Calculated properties

- CoNi2Sn6 [I4/mmm]: GGA-PBEsol volume per atom 19.5 A^3/atom
- GaMnCu2Se4 [I-4]: PET-OMat-S (machine-learned potential) volume per atom 22.4 A^3/atom
- In4GaP3As2 [R3m], +2.4% biaxial strain in the (0001) plane: PBE+D3 volume per atom 27.4 A^3/atom
- TaNb4N5 [Amm2], +2.4% biaxial strain in the (010) plane: GGA-PBEsol volume per atom 11.0 A^3/atom
- BN [Fmm2], -0.75% biaxial strain in the (010) plane: rev-vdW-DF2 volume per atom 8.8 A^3/atom [measured: unstrained BN (F-43m): volume 5.91 Å³/atom (diffraction)]
- GeSi4 [R3m], +2% biaxial strain in the (10-10) plane: Tersoff (force field) volume per atom 21.1 A^3/atom
- anatase-type ZrO2, -1.5% biaxial strain in the (001) plane: GGA-PBEsol volume per atom 14.1 A^3/atom [measured: unstrained ZrO2 (P21/c): volume 11.73 Å³/atom (298 K, diffraction)]
- In3P2As [P3m1]: MACE-MPA-0 (machine-learned potential) volume per atom 27.6 A^3/atom